Computed values

formula  symmetry  case  method  result  measured
silver phosphide (Ag$_4$P$_3$)  C2/m, #12  -  r²SCAN+rVV10  energy of formation 0.0 eV per atom  -
FeSbO$_4$  Cmmm, #65  -  r²SCAN+U+rVV10  density 6.06 g/cm³  FeSbO4 (rutile, P42/mnm): density = 6 g/cm³ (powder)
cobalt titanium tungsten nitride (CoTi$_2$WN$_5$)  Pmn2$_1$, #31  -  DFT (r2SCAN)  net moment 0.0 μB per atom  -
barium titanium iridium oxide (Ba$_4$TiIr$_2$O$_{12}$)  P6$_3$mc, #186  (11$\bar{2}$2)-oriented surface  DFT (r2SCAN)  surface energy 0.8 J/m²  -
Ba2Fe3O7  I-4  -  DFT (r2SCAN)  volume 19 Å³ per atom  -
Li2InAlTe4  I-4  -  r²SCAN+rVV10  energy of formation -0.8 eV per atom  -
intermetallic Cs$_3$RbPb$_2$Sn$_2$  Cc, #9  -  r²SCAN+rVV10  energy of formation -0.4 eV per atom  -
sodium thorium tantalum oxide (NaThTaO$_5$)  P4/nmm, #129  -  r²SCANh  calculated least direct gap 5.90 eV; calculated band gap with spin-orbit coupling 5.82 eV; density 6.28 g/cm³; energy above competing phases 113 meV/atom  -
barium iron chromium oxide (Ba$_2$FeCrO$_5$)  Imma, #74  -  r²SCAN+U  calculated band gap 1.9 eV  -
intermetallic ReRu$_2$Ir$_5$  P4/mmm, #123  -  DFT (r2SCAN)  energy of formation -0.1 eV per atom  -
strontium lanthanum arsenide (Sr$_3$La$_2$As$_4$)  Pnma, #62  -  the learned potential PET-MAD, at its own relaxed structure and not DFT's  volume in a learned potential, at its own relaxed structure 29.48 Å³ per atom; formation energy in a learned potential, at its own relaxed structures -1.520 eV per atom; energy above rivals in a learned potential, at its own relaxed structures 58 meV per atom  -
Bi$_2$AcNa$_2$KSe$_6$  C2/m, #12  light: 520, lifetime: 1, gap: HSE06, bands: semilocal  a photovoltaic cell's simulation (drift-diffusion, with HSE06's gap and AMSET on r²SCAN's bands)  cell efficiency under the laser at 520 nm 48.4 %; open-circuit voltage under the laser at 520 nm 1.49 V; short-circuit current per watt under the laser at 520 nm 395 mA/W; fill factor under the laser at 520 nm 82 %  -
intermetallic Sc$_2$Mn$_3$Fe(110) surface  Cmcm, #63  -  DFT (r2SCAN)  work function 3.4 eV  -
magnesium molybdenum oxide (MgMo$_2$O$_7$)  R$\bar{3}$, #148  -  DFT (r2SCAN)  volume 19 Å³ per atom  MgMo2O7 (P21/c): volume = 15.68 Å³/atom (diffraction)
BaSbF$_5$  Pbcm, #57  -  hybrid DFT (HSE06)  calculated least direct gap 6.25 eV  -
CoIr7  Fm-3m  -  DFT (r2SCAN)  energy of formation 0.0 eV per atom  -